DFT results

Crystal, Symmetry, System, measured, Functional, Result
FeCoPd₂P₂, "P4̄m2, tetragonal", -, -, mBEEF, density of states within about 0.4 eV of the Fermi level 0.527 states/eV per atom
Al₅P₂AsSb₂, "Imm2, orthorhombic", "(1 0 0) facet, 8.2 Å film", -, MS2, theoretical smallest direct gap 1.445 eV
zinc-blende BAs, -, "Cu substituting for B, sublattice concentration 1/27", "undoped BAs (zincblende, F-43m): band gap 1.82 eV", LDA, theoretical widest gap near the Fermi level 0.683 eV; theoretical gap between filled and empty levels 0.000 eV
2H-Si, -, "selenium at a substitutional site (Se_Si), 1 in 36", "undoped Si (4-layer polytype, P63/mmc): band gap 1.2 eV (optical transmission)", TASK, theoretical widest gap near the Fermi level 0.222 eV
ZrFePd₄, "F4̄3m, cubic", -, -, PBEsol, volume 15.9 Å³ per atom
SrPdTe, "P6̄m2, hexagonal", "neutral strontium vacancy (V_Sr) (site 1 of 2), 36-atom cell, from the pure elements", -, PBEsol, formation energy 3.21 eV
CdHg₄ZnS₆, "Cm, monoclinic", "(0 1 0) facet, 6.1 Å film", -, HSE06, theoretical band gap 2.11 eV
Pd₂NiAu, "P4/mmm, tetragonal", "mercury replacing gold (Hg_Au), 1 in 8", -, PBEsol, lattice constant a 2.793 Å; lattice constant c 7.314 Å; mean distance from the doped site to its 12 nearest neighbours 2.833 Å; change in volume per atom 0.492 %